Simulation summary

With r2SCAN+SOC, we obtain for Mo2PdSi3 in Amm2, orthorhombic a volume of 14.0 Å³/atom.
Calculations on Cs2SN2 in R-3m, rhombohedral with r2SCAN yield a volume of 29.1 Å³/atom.
With r2SCAN, we obtain for Sr2PdPtSn6 in Amm2, orthorhombic a volume of 26.3 Å³/atom.
With PBEsol, we obtain for Cu3Zn in P4/mmm a volume of 11.8 Å³/atom.
Calculations on B2 RuAl ([001] axis strained uniaxially by -1.2%) with r2SCAN yield a volume of 13.2 Å³/atom. When unstrained RuAl (Pm-3m) is measured, the volume is 13.39 Å³/atom (diffraction).
Calculations on MgTl2Se4 in P-42m, tetragonal with r2SCAN yield a volume of 29.8 Å³/atom.
With optPBE-vdW, we obtain for B2NAs in P-4m2, tetragonal ([001] axis strained uniaxially by +1.6%) a volume of 9.9 Å³/atom.
Calculations on Ta2Mo4C3N3 in P3m1 with r2SCAN+SOC yield a volume of 10.3 Å³/atom.
With EAM (force field), we obtain for MoPd3 in R-3m, rhombohedral a volume of 15.4 Å³/atom.
Calculations on Ta2Nb4Mo3W3 in Cm, monoclinic with PBEsol yield a volume of 16.4 Å³/atom.
Calculations on Y4AsSbBi2 in P2/m, monoclinic with r2SCAN yield a volume of 29.4 Å³/atom.
With HSE06, we obtain for Cd2Zn3O5 in R3m, rhombohedral a volume of 13.6 Å³/atom.
Calculations on Zn3STe2 in Imm2 with LDA yield a volume of 24.2 Å³/atom.
Calculations on Cd2Sn2P3Sb in C2, monoclinic with r2SCAN yield a volume of 27.6 Å³/atom.
Calculations on Ir4As4Te3Se in R3 with vdW-DF2 yield a volume of 22.0 Å³/atom.
Calculations on BeZn2S2Te in Imm2, orthorhombic with PET-MAD-S 1.6 (machine-learned potential) yield a volume of 20.5 Å³/atom.